First-principles data

Formula	Symmetry	Case	Theory	Atomic volume [Å3/atom]	expt.
cubic perovskite RbPbCl3	Pm-3m	-	PET-OMat-S (machine-learned potential)	37.2	-
Fe3Li3Se4	Cm	-3% biaxial strain in the (001) plane	GGA-PBEsol	17.2	-
fcc Ba	-	-	PET-OMat-S (machine-learned potential)	65.4	Ba (Im-3m): volume = 62.50 Å³/atom (5 K, diffraction)
AgIn	P-3m1	+3% biaxial strain in the (0001) plane	GGA-PBEsol	21.2	-